First-principles data

CsCdCO$_3$F [P$\bar{6}$m2]; r²SCAN; volume: 15.8 Å³/atom
SiSn [P3m1]; HSE06; calculated band gap: 0.89 eV
Pb$_2$CdSnS$_4$ [Cmmm]; rMS-RPBEl; median energy of the optical transitions: 3.130 eV
arsenic (As) [Pm$\bar{3}$m]; WC; volume: 19.7 Å³/atom; vs experiment: As (R-3m): volume = 21.33 Å³/atom (78 K, diffraction)
CuPt-ordered In$_2$AsSb [R3m], under an applied pressure of 6 GPa; r²SCAN; volume: 28.9 Å³/atom
ScAgSe$_2$ [C2/m]; rSCAN (remark: doubtful: it includes the strain energy of another functional's geometry); energy relative to the P3m1 structure: -2.05 meV/atom
Sc6TiV3Ag2 [I4mm]; r²SCAN (remark: not the ground state; doubtful); density: 4.767 g/cm³; mean distance to the nearest neighbour: 2.919 Å; lattice constant a: 4.871 Å; lattice constant c: 20.15 Å; mean distance from the Sc site to its first shell of neighbours: 3.138 Å
monoclinic RbCN, under an applied pressure of 0.5 GPa; DD-r2SCANH; calculated band gap: 9.86 eV